With r2SCAN, we obtain for Sr2Y2O5 [P21/m, monoclinic] a volume of 15.2 Å³ per atom.

With r2SCAN, we obtain for GaTaO3 [R3m] a volume of 12.8 Å³ per atom.

Calculations on SrIrO4 [P2/c, monoclinic] with r2SCAN yield a volume of 14.1 Å³ per atom.

Calculations on MoSi3 [Pmma] with r2SCAN yield a volume of 15.3 Å³ per atom.

With r²SCAN+U, we obtain for LiCuMnGeO4 [I-4, tetragonal] a volume of 11.7 Å³ per atom.

With r2SCAN, we obtain for Mo7S8 [P-1, triclinic] a volume of 18.0 Å³ per atom.

Calculations on LaBiSnS5 [Pmc21, orthorhombic] with r²SCAN+rVV10 yield a volume of 22.5 Å³ per atom.

In experiments on NaMnAs (P4/nmm), the volume is 20.87 Å³/atom (diffraction). With r²SCAN+rVV10, we obtain for NaMnAs [P4/nmm, tetragonal] a volume of 20.1 Å³ per atom.